First-principles data

Q: What does DFT (PBEsol) give for MgLa2PtO6 [P21/c]?
A: The bulk elastic modulus is 156 GPa.

Task: estimate the hybrid DFT (HSE06) result for Y2ScAg3S6 [P31m].
Answer: bulk elastic modulus 64 GPa

Task: estimate the DFT (r2SCAN) result for Zr2Ga [I4/mcm].
Answer: bulk elastic modulus 112 GPa

Task: estimate the SevenNet-l3i5 (machine-learned potential) result for Mg2LaPt [Cmcm].
Answer: bulk elastic modulus 59 GPa

Q: What does PET-OMat-S (machine-learned potential) give for Li2BaCd2SiGe [C2/m]?
A: The bulk elastic modulus is 38 GPa.

Q: What does PET-OMAD-S (machine-learned potential) give for In5N2P2Sb [I-4m2]?
A: The bulk elastic modulus is 76 GPa.

Q: What does MACE-MPA-0 (machine-learned potential) give for Ru5Sn7 [I4mm]?
A: The bulk elastic modulus is 129 GPa.

Q: What does Stillinger-Weber (force field) give for ordered Cd0.8Zn0.2Se [R3m]?
A: The bulk elastic modulus is 56 GPa.

Task: estimate the PET-OMat-S (machine-learned potential) result for ordered Ta0.75Nb0.25Pt3 [Fmm2].
Answer: bulk elastic modulus 253 GPa

Task: estimate the MACE-MPA-0+D3(BJ) (machine-learned potential) result for ordered In0.5Al0.5Cl3 [C2].
Answer: bulk elastic modulus 18 GPa

Q: What does DFT (PBEsol) give for SrCa2LaIr [P4/mmm]?
A: The bulk elastic modulus is 37 GPa.

Q: What does DFT (PBEsol) give for rock-salt CdTe [Fm-3m]?
A: The bulk elastic modulus is 57 GPa.
Experimentally, CdTe (Fm-3m) has a bulk modulus of 68.7 GPa (6-coordinate, high-pressure phase).

Q: What does Stillinger-Weber (force field) give for Cd2Hg2Zn4Se7S [Pm]?
A: The bulk elastic modulus is 62 GPa.

Task: estimate the PET-OMat-S (machine-learned potential) result for BeZnS2 [Pmn2_1].
Answer: bulk elastic modulus 78 GPa

Q: What does hybrid DFT (HSE06) give for NaAg3ZrSe4 [P-43m]?
A: The bulk elastic modulus is 29 GPa.

Task: estimate the PET-OMAD-S (machine-learned potential) result for Au5Cu6Zn [Immm].
Answer: bulk elastic modulus 149 GPa

Task: estimate the DFT (PBEsol) result for CuAg3Zn2Si2S8 [C2].
Answer: bulk elastic modulus 77 GPa

Q: What does DFT (PBEsol) give for Al2B4AsP3Sb2 [Cm]?
A: The bulk elastic modulus is 105 GPa.

Task: estimate the hybrid DFT (HSE06) result for RhCoNiAl3 [P3m1] (remark: doubtful).
Answer: bulk elastic modulus 168 GPa

Q: What does DFT (PBEsol) give for La3Co2Ni4 [C2/m]?
A: The bulk elastic modulus is 102 GPa.

Task: estimate the PET-OMat-S (machine-learned potential) result for Ca2SiTe4 [Cmmm].
Answer: bulk elastic modulus 28 GPa

Q: What does DFT (PBEsol) give for Ba2Ru2AsP [Imma]?
A: The bulk elastic modulus is 34 GPa.

Task: estimate the DFT (PBEsol) result for Sc2Pd2Ge [C2/c].
Answer: bulk elastic modulus 124 GPa

Task: estimate the hybrid DFT (HSE06) result for Nb2Mo2AlC3 [P63/mmc].
Answer: bulk elastic modulus 248 GPa

Task: estimate the PET-OMat-S (machine-learned potential) result for Zn7S4Se3 [R3m].
Answer: bulk elastic modulus 62 GPa

Q: What does PET-MAD-S 1.6 (machine-learned potential) give for LaCN2Cl [P21/m]?
A: The bulk elastic modulus is 76 GPa.

Task: estimate the DFT (PBEsol) result for YIr2P2 [P4/nmm].
Answer: bulk elastic modulus 207 GPa

Task: estimate the PET-OMat-S (machine-learned potential) result for FeCuSb2Te2 [Pmc2_1] (remark: not the ground state).
Answer: bulk elastic modulus 44 GPa

Q: What does DFT (r2SCAN) give for zircon-type ScVO4 [I4_1/amd]?
A: The bulk elastic modulus is 164 GPa.
In experiments on ScVO4 (I41/amd), the bulk modulus is 178 GPa (zircon, 300 K, high-pressure powder XRD).

Task: estimate the DFT (PBEsol) result for PdCo2Ge2 [P4/mbm].
Answer: bulk elastic modulus 200 GPa

Task: estimate the DFT (r2SCAN) result for MgAgInSeS2 [Cm].
Answer: bulk elastic modulus 55 GPa

Task: estimate the MACE-MPA-0 (machine-learned potential) result for Ti6NO2 [P-31m].
Answer: bulk elastic modulus 188 GPa